Computed values

crystal & symmetry & functional & remark & result & observed \\
\hline
Rb$_{2}$Be$_{3}$(CN$_{2}$)$_{4}$ & C2, no. 5 & r²SCAN & - & calculated band gap 4.1 eV & - \\
hafnium niobium iridium boride HfNbIr$_{4}$B$_{4}$ & P1, no. 1 & r²SCAN & - & ΔH$_{f}$ -0.6 eV per atom & - \\
lutetium manganese silicide Lu$_{2}$MnSi$_{4}$ & Amm2, no. 38 & r²SCAN & - & largest site-resolved magnetic moment 1.69 μB; net magnetization 0.00 T; absolute DOS spin polarization at E$_{F}$ 0.0 %; energy change from FM to the most stable non-FM ordering -71 meV per magnetic atom & - \\
cesium mercury chloride CsHg$_{4}$Cl$_{5}$ & C2/m, no. 12 & HSE & - & calculated band gap 3.5 eV & - \\
tantalum(V) oxide & C2, no. 5 & r²SCAN & - & volume 11 Å3/atom & Ta2O5 (Pmmm): volume 12.73 Å³/atom (diffraction) \\
BaBeTiO4 & P-3 & r²SCAN & - & magnetic moment 0.0 μ_B/atom & - \\
cesium manganese chloride Cs$_{3}$MnCl$_{5}$ & I4/mcm, no. 140 & GGA-PBE & - & magnetic moment 0.0 μ_B/atom & - \\
Be$_{3}$SbN$_{3}$ & P-3, no. 147 & HSE & - & calculated smallest direct band-gap energy E$_{g}$,dir 2.76 eV & - \\
CsGeIBr$_{2}$ & P4/mmm, no. 123 & r2SCAN+rVV10 & - & ΔH$_{f}$ -1.1 eV per atom & - \\
lithium ruthenium oxide LiRuO$_{3}$ & R-3, no. 148 & r²SCAN & - & volume 10 Å3/atom & - \\
GeSiH2Cl6 & Pmc21 & G0W0 from r2SCAN & - & smallest direct quasiparticle gap from G0W0 on top of r2SCAN 8.50 eV; r2SCAN-based G0W0 direct–fundamental gap difference 0.12 eV & - \\
PH3S & P-1 & r2SCAN+D4 & - & ρ$_{calc}$ 1.49 g/cm^3 & - \\
perovskite NdVO$_{3}$ & - & r2SCAN+U & - & ΔH$_{f}$ -3.2 eV per atom & - \\
bismuth chromium selenide BiCrSe$_{3}$ & Pnma, no. 62 & r2SCAN+rVV10 & the magnetic order is undecided & magnetic moment 0.6 μ_B/atom & - \\
Li-Ni-Cu compound Li$_{2}$Ni$_{3}$Cu$_{3}$ & R32, no. 155 & r²SCAN & - & volume 11 Å3/atom & - \\
Rb2Pt & P63/mmc & r2SCAN+rVV10 & - & magnetic moment 0.0 μ_B/atom & - \\